First-principles data

In the lab, BaYSi4N7 (P63mc) shows an optical gap of 4.9 eV (for creating an exciton, at an unstated temperature, by diffuse reflectance). With r2SCAN, we obtain for BaYSi4N7 (P63mc) a computed least direct gap of 3.60 eV.

With HSE06+D3, we obtain for TlAlSi$_2$As$_4$ (Ima2, orthorhombic) a computed least direct gap of 1.43 eV, a density of 4.69 g/cm³ and an energy above competing phases of 185 meV/atom.

Calculations on Rb$_2$LiYCl$_6$ (I4/m, tetragonal) with HSE06 yield a computed least direct gap of 6.46 eV.

With r2SCAN, we obtain for TlBi2CuS4 (P2/m) a computed least direct gap of 0.60 eV.

Calculations on AuInCl6 (C2) with HSE06 yield a computed least direct gap of 2.40 eV.

Calculations on SrYAsS (P4/mmm) with r2SCAN yield a computed least direct gap of 0.33 eV.

With HSE06, we obtain for Li$_3$Cu$_5$Ge$_4$O$_{12}$ (P2/m, monoclinic) a computed least direct gap of 2.65 eV.

With r2SCAN, we obtain for GdOF (R$\bar{3}$m, rhombohedral) a computed least direct gap of 4.88 eV.

Measurements on KBr (rock salt, Fm-3m) find a band gap of 7.4 eV (mostly low-temperature values). Calculations on KBr (Pm-3m) with r2SCAN yield a computed least direct gap of 5.05 eV.

Calculations on BaPb3ZnF10 (I4mm) with r2SCAN yield a computed least direct gap of 4.55 eV.

With r2SCAN, we obtain for Rb2PtF6 (P-3m1) a computed least direct gap of 3.25 eV.

With HSE06, we obtain for LuBiO$_4$ (P2/m, monoclinic) a computed least direct gap of 1.80 eV.

With HSE06, we obtain for KYTe2 (R-3m) a computed least direct gap of 3.03 eV.

Calculations on Hg2CrO4 (P2/c) with HSE06 yield a computed least direct gap of 2.47 eV.

Calculations on Y$_2$ScO$_3$Br$_3$ (C2/m, monoclinic) with r2SCAN yield a computed least direct gap of 3.67 eV.

With HSE06, we obtain for Ag$_2$CdI$_4$ (I$\bar{4}$, tetragonal) a computed least direct gap of 2.86 eV.

Calculations on CaCu2S2 (P-3m1) with HSE06 yield a computed least direct gap of 2.48 eV.

With HSE06, we obtain for YCdF5 (C2/c) a computed least direct gap of 6.34 eV.

As measured, HgIn2S4 (Fd-3m) has a smallest direct gap of 1.75 eV (optical reflection). Calculations on HgIn$_2$S$_4$ thiospinel with HSE06 yield a computed least direct gap of 1.78 eV.

With HSE06, we obtain for LiPaN$_2$ (Fm$\bar{3}$m, cubic) a computed least direct gap of 2.89 eV.

With HSE06, we obtain for CuAlSnSe$_4$ (I$\bar{4}$, tetragonal) a computed least direct gap of 1.59 eV.

Experimentally, GeS (Pnma) has a smallest direct gap of 1.6 eV (single crystal, room-temperature absorption). With HSE06, we obtain for orthorhombic GeS (Pnma, orthorhombic) a computed least direct gap of 1.71 eV.

Calculations on Na2CrTiN4 (I-4) with r2SCAN yield a computed least direct gap of 1.55 eV.

With r2SCAN+rVV10, we obtain for orthorhombic KNbO$_3$ a computed least direct gap of 3.29 eV.

With HSE06, we obtain for USb2O6 (C2/m) a computed least direct gap of 2.60 eV.

With HSE06, we obtain for monoclinic Pb3(PO4)2 (C2/c) a computed least direct gap of 4.98 eV.

Calculations on wurtz-kesterite Cu$_2$ZnGeO$_4$ with HSE06 yield a computed least direct gap of 1.34 eV.

Measurements on Ga1.5Al0.5O3 (alloy, monoclinic beta, C2/m) find a band gap of 5.15 eV (film, XPS energy loss onset). With HSE06, we obtain for ordered Ga$_{1.5}$Al$_{0.5}$O$_3$ (R3, rhombohedral) a computed least direct gap of 5.40 eV and a computed band gap with spin-orbit coupling of 5.21 eV.

When WO2Cl2 (Cc) is measured, the band gap is 2.8 eV (UV-vis diffuse reflectance). With HSE06, we obtain for WO$_2$Cl$_2$ (Cc, monoclinic) a computed least direct gap of 3.19 eV.

Calculations on RaUO$_4$ (R$\bar{3}$m, rhombohedral) with HSE06 yield a computed least direct gap of 3.62 eV.

Calculations on RaSeS (C2/m, monoclinic) with HSE06 yield a computed least direct gap of 2.03 eV.

Calculations on YInF$_6$ (Amm2, orthorhombic) with HSE06 yield a computed least direct gap of 6.44 eV.